Calculated properties

1. 3C-SiC in F4̄3m, #216, +2% uniaxial strain along [110]: PET-MAD-S 1.6 (machine-learned potential) volume 10.5 Å³/atom; vs observed: unstrained SiC (F-43m): volume = 10.35 Å³/atom (diffraction)
2. monoclinic Pd-Ag-Cu-Sn compound PdAg₃Cu₂Sn₂ in Pm, #6, +1% biaxial strain in the (100) plane: PET-MAD-S 1.6 (machine-learned potential) volume 16.9 Å³/atom
3. tetragonal ZrOS in P4/nmm, #129, -2.4% biaxial strain in the (110) plane: r²SCAN volume 13.4 Å³/atom; vs observed: unstrained ZrOS (P213): volume = 15.40 Å³/atom (diffraction)
4. tetragonal copper tin oxide (CuSnO₂) in P4mm, #99: PBE+D3(BJ) volume 15.4 Å³/atom
5. hexagonal niobium tungsten sulfide (NbWS₄) in P6̄m2, #187: r²SCAN+rVV10 volume 18.8 Å³/atom
6. sphalerite-type CdTe: PBE+D3(BJ) volume 34.6 Å³/atom; vs observed: volume = 34.01 Å³/atom (diffraction)
7. hexagonal molybdenum zirconium selenide (MoZrSe₄) in P6̄m2, #187: rev-vdW-DF2 volume 22.7 Å³/atom
8. rhombohedral ordered ZnSn₀.₅Ge₀.₅O₃ in R3, #146, +1.5% biaxial strain in the (0001) plane: MACE-MPA-0 (machine-learned potential) volume 11.3 Å³/atom
9. tetragonal lutetium bismuth aluminum oxide (LuBiAl₂O₆) in P4/mmm, #123, at 6 GPa: GGA-PBEsol volume 10.0 Å³/atom
10. B2 PtAl in Pm-3m: r²SCAN+rVV10 volume 14.3 Å³/atom
11. PtCuNi in F-43m: r²SCAN volume 14.7 Å³/atom
12. hexagonal zinc selenide (ZnSe) in P6₃/mmc, #194: GGA-PBEsol volume 18.5 Å³/atom; vs observed: ZnSe (F-43m): volume = 22.76 Å³/atom (diffraction)
13. trigonal calcium magnesium fluoride (Ca₂MgF₆) in P3̄m1, #164: PET-MAD-S 1.6 (machine-learned potential) volume 12.3 Å³/atom
14. rhombohedral ordered Ge₀.₁Si₀.₉ in R3m, #160: SevenNet-0 (machine-learned potential) volume 20.7 Å³/atom
15. orthorhombic ordered Nb₀.₅Ta₀.₅TiSi₂ in Pmm2, #25: PET-MAD-S 1.6 (machine-learned potential) volume 15.2 Å³/atom
16. hexagonal ordered Ta₀.₅Nb₀.₅N in P6̄m2, #187: GGA-PBEsol volume 10.4 Å³/atom
17. cubic lanthanum oxide (LaO) in Fm3̄m, #225: MACE-MPA-0 (machine-learned potential) volume 16.6 Å³/atom
18. trigonal Ti₂NiCN₂ in P3m1, #156: optB88-vdW volume 10.2 Å³/atom
19. tetragonal thorium silicide (Th₃Si₂) in P4/mbm, #127: GGA-PBEsol volume 24.7 Å³/atom; vs observed: volume = 25.50 Å³/atom (diffraction)
20. trigonal GaAl₂NP₂ in P3m1, #156: GGA-PBE volume 17.3 Å³/atom
21. Mn3Fe3Zr2N2 in P-4m2: GGA-PBE volume 11.4 Å³/atom
22. 3R-NbS₂: PBE+D3(BJ) volume 18.5 Å³/atom
23. orthorhombic ordered InAs₀.₂₅Sb₀.₇₅ in Amm2, #38: r²SCAN volume 33.5 Å³/atom
24. rhombohedral ordered Sn₀.₁₂₅Ge₀.₇₅Si₀.₁₂₅ in R3m, #160: GFN1-xTB (tight binding) volume 25.0 Å³/atom
25. tetragonal Ir-Cu-Al compound IrCuAl₄ in P4/mmm, #123: r²SCAN volume 16.7 Å³/atom
26. orthorhombic potassium tin oxide (K₂SnO₃) in Pnma, #62: GGA-PBEsol volume 17.3 Å³/atom; vs observed: volume = 17.66 Å³/atom (diffraction)
27. cubic zirconium sulfide (ZrS₂) in Fm3̄m, #225: PBE+D3(BJ) volume 19.8 Å³/atom
28. hexagonal gold copper vanadium oxide (AuCuV₂O₄) in P6̄m2, #187, at 15 GPa: GGA-PBE volume 10.5 Å³/atom
29. monoclinic PtPd₃SiGe₃ in Pm, #6: LDA volume 15.4 Å³/atom
30. rhombohedral Sb₁₆Te₃ in R3̄m, #166, +2% biaxial strain in the (0001) plane: PBE+D3(BJ) volume 30.7 Å³/atom
31. monoclinic copper gallium tungsten oxide (CuGaW₂O₈) in P2, #3, -1.5% biaxial strain in the (100) plane: CHGNet 0.3.0 (machine-learned potential) volume 11.1 Å³/atom
32. orthorhombic ordered Hf₀.₂₅Ti₀.₇₅ in Imm2, #44: vdW-DF2 volume 19.4 Å³/atom